Compound & Space group & Case & Functional & Remark & Ionization potential (IP) [eV] & expt. \\
\hline
magnesium oxide (MgO) & F-43m & (110) face, d_slab = 11.2 Å & HSE06@PBE & - & 6.9 & MgO (Fm-3m): ionisation energy = 9.1 eV (UPS) \\
Mo2SeS3 & Cm & sheet, 2 layers & GGA-PBE & doubtful & 4.9 & - \\
PbSnSSe (11-20) & R3m & d_slab = 6.3 Å & GGA-PBE & - & 4.2 & - \\
γ-TaNO (100) & - & d_slab = 6.2 Å & MS2 & - & 7.5 & - \\
ε-gallium telluride & - & 2D sheet, 1 monolayer & HSE & - & 5.7 & GaTe (C2/m): ionisation energy = 4.95 eV \\
BeZnSTe (010) & Cm & d_slab = 3.9 Å & HSE06@PBE & - & 6.4 & - \\
M'-yttrium tantalate (010) & - & d_slab = 11.1 Å & PBE0@PBE & - & 9.2 & - \\
2H-zinc sulfide (10-10) & - & d_slab = 16.4 Å & PBE+D3 & - & 5.9 & ZnS (phase not stated): ionisation energy = 7.5 eV (photothreshold) \\
rhombohedral CsGeBr3 & R3m & (11-20) surface, 16.0 Å film & PBE+D3 & - & 5.6 & - \\
SnGeO4 (001) & P21/c & d_slab = 4.9 Å & RPBE & - & 7.0 & - \\
sodium selenate (Na2SeO4) & Fddd & (010) face, d_slab = 10.4 Å & GGA-PBE & - & 7.1 & - \\
Hf2ZrTi2S10 & C2 & 2D sheet, thickness of 2 layers & rev-vdW-DF2 & - & 6.4 & - \\
delta-GaSe & P63mc & sheet, 2 layers & PBEsol+D3(BJ) & - & 5.4 & GaSe (phase not stated): ionisation energy = 5.4 eV \\
gallium(II) sulfide (GaS) & P63mc & 2D sheet, thickness of 2 layers & r2SCAN+rVV10 & - & 6.2 & GaS (P63/mmc): ionisation energy = 6.5 eV \\
NaBeAs (11-20) & P63/mmc & d_slab = 3.8 Å & LAK & - & 4.4 & - \\
HgLiTe (100) & Pnma & d_slab = 7.8 Å & r²SCAN & - & 4.9 & - \\
4H-tin disulfide & P63mc & 2D sheet, thickness of 4 layers & PBE+D3 & doubtful & 6.6 & SnS2 (P-3m1): ionisation energy = 6.44 eV (single crystal, 300 K, slight surface contamination, possible band bending, XPS) \\
BC15 & - & sheet, close pair & WC & - & 5.5 & - \\
Cd3ZnSe2Te2 (010) & Cm & d_slab = 6.6 Å & HSE06@PBE & - & 5.9 & - \\
aluminum antimonide (AlSb) & F-43m & (110) face, d_slab = 13.2 Å & PBEsol+D3 & - & 4.7 & ionisation energy = 5.22 eV ((110) face) \\
germanium telluride (GeTe) & - & 2D sheet & GGA-PBE & - & 4.3 & - \\
rock-salt lithium chloride (110) & - & d_slab = 10.7 Å & GGA-PBEsol & - & 6.7 & - \\
HfZrSeS2O3 & - & 2D sheet & DFT-LDA & doubtful & 5.4 & - \\
SrAgSeF & P4/nmm & (100) surface, 10.5 Å film & GGA-PBEsol & - & 3.8 & - \\